Computed values

## rhombohedral ZrHf4CN4 (space group R3m, No. 160), +1% isotropic strain within the (0001) plane
PET-MAD-S 1.6 (machine-learned potential) results
average volume per atom: 12.1 Å3/atom

## rhombohedral Bi2SnPb (space group R3m, No. 160)
DFT-LDA results
average volume per atom: 31.3 Å3/atom

## Ta2C (space group R-3m)
PET-OMat-S (machine-learned potential) results
average volume per atom: 14.1 Å3/atom
expt.: Ta2C (P-3m1): volume = 13.77 Å³/atom (293 K, diffraction)

## trigonal TiCoPSb (space group P3m1, No. 156), pressure: 2 GPa
SevenNet-l3i5 (machine-learned potential) results
average volume per atom: 16.0 Å3/atom

## orthorhombic CoRuLu2C2 (space group Pmmm, No. 47)
GGA-PBEsol results
average volume per atom: 14.3 Å3/atom

## trigonal ZrPbNAs (space group P3m1, No. 156), pressure: 4 GPa
DFT-LDA results
average volume per atom: 20.1 Å3/atom

## monoclinic ZnMgO2 (space group C2/m, No. 12), under uniaxial strain of +1% in the [010] direction
GGA-PBEsol results
average volume per atom: 9.6 Å3/atom

## Hf2IrAgSn2 (space group R3m), -0.8% uniaxial strain along [1-100]
DFT-LDA results
average volume per atom: 20.7 Å3/atom

## tetragonal NbHf4N5 (space group I4/mmm, No. 139), +4.5% isotropic strain within the (001) plane
PET-OMat-S (machine-learned potential) results
average volume per atom: 12.4 Å3/atom

## tetragonal Sn6CdCaS8 (space group P-42m, No. 111)
r²SCAN results
average volume per atom: 32.5 Å3/atom

## rhombohedral ZnCd4S3Se2 (space group R3m, No. 160)
Stillinger-Weber (force field) results
average volume per atom: 24.9 Å3/atom

## tetragonal WCoSi2 (space group P4/mmm, No. 123)
DFT-LDA results
average volume per atom: 12.1 Å3/atom

## trigonal PbGe2C (space group P3m1, No. 156), pressure: 0.5 GPa
rev-vdW-DF2 results
average volume per atom: 19.5 Å3/atom

## FePt3 (space group P4/mmm), at 3 GPa
SevenNet-0 (machine-learned potential) results
average volume per atom: 14.5 Å3/atom
expt.: FePt3 (Pm-3m) at ambient pressure: volume = 14.42 Å³/atom (diffraction)

## orthorhombic AlB7N8 (space group Imm2, No. 44), pressure: 4 GPa
PET-OMat-S+D3(BJ) (machine-learned potential) results
average volume per atom: 8.6 Å3/atom

## tetragonal scheelite VBiO4 (space group I41/a, No. 88), under uniaxial strain of -0.75% in the [110] direction
SevenNet-l3i5 (machine-learned potential) results
average volume per atom: 13.1 Å3/atom
expt.: unstrained VBiO4 (Pbcn): volume = 13.46 Å³/atom (diffraction)

## cubic HgBa (space group Pm-3m, No. 221)
MACE-MPA-0 (machine-learned potential) results
average volume per atom: 37.1 Å3/atom

## tetragonal Cd5MgAs4 (space group P-42m, No. 111)
GGA-PBE results
average volume per atom: 26.5 Å3/atom

## orthorhombic Al11NiTa4 (space group C222, No. 21)
EAM (force field) results
remark: doubtful: it relaxed to a cell whose proportions differ from the given one's by over 8%
average volume per atom: 17.5 Å3/atom

## monoclinic SnGeO4 (space group P21/c, No. 14)
PET-OMat-S (machine-learned potential) results
average volume per atom: 11.1 Å3/atom

## monoclinic CuLaS2 (space group P21/c, No. 14), under uniaxial strain of -2% in the [010] direction
GGA-PBE results
average volume per atom: 21.0 Å3/atom
expt.: unstrained CuLaS2 (P21/c): volume = 20.86 Å³/atom (diffraction)

## CdZnTe2 (space group P-4m2)
PET-MAD-S 1.6 (machine-learned potential) results
average volume per atom: 31.7 Å3/atom

## orthorhombic NbBiTe4 (space group Imma, No. 74), +1% isotropic strain within the (010) plane
r²SCAN results
average volume per atom: 34.9 Å3/atom

## monoclinic PtPdGe (space group Pm, No. 6), -1.6% isotropic strain within the (010) plane
PET-OMAD-S (machine-learned potential) results
average volume per atom: 14.9 Å3/atom

## trigonal GaSc2N3 (space group P-3m1, No. 164)
GGA-PBE results
average volume per atom: 10.9 Å3/atom

## tetragonal Zn2SeTe (space group P-4m2, No. 115)
Stillinger-Weber (force field) results
average volume per atom: 25.6 Å3/atom

## Ir3MnN (space group Pm-3m)
PET-OMat-S (machine-learned potential) results
remark: not the ground state
average volume per atom: 13.6 Å3/atom

## tetragonal Cr2InAgO8 (space group I-4, No. 82), +1.6% isotropic strain within the (001) plane
PET-OMAD-S (machine-learned potential) results
average volume per atom: 11.4 Å3/atom

## orthorhombic SiO2 (space group Pna21, No. 33), under uniaxial strain of -3% in the [001] direction
non-SCC DFTB (tight binding) results
average volume per atom: 13.6 Å3/atom
expt.: unstrained SiO2 (P3121): volume = 12.58 Å³/atom (diffraction)

## monoclinic Al8YRb (space group C2/m, No. 12), +1.5% isotropic strain within the (010) plane
DFT-LDA results
average volume per atom: 21.1 Å3/atom

## B2 AgMg, pressure: 8 GPa
PBE+D3 results
average volume per atom: 16.7 Å3/atom
expt.: AgMg (Pm-3m) at ambient pressure: volume = 18.16 Å³/atom (diffraction)

## trigonal AlGaInSb3 (space group P3m1, No. 156), +1% isotropic strain within the (0001) plane
PET-OMat-S (machine-learned potential) results
average volume per atom: 32.7 Å3/atom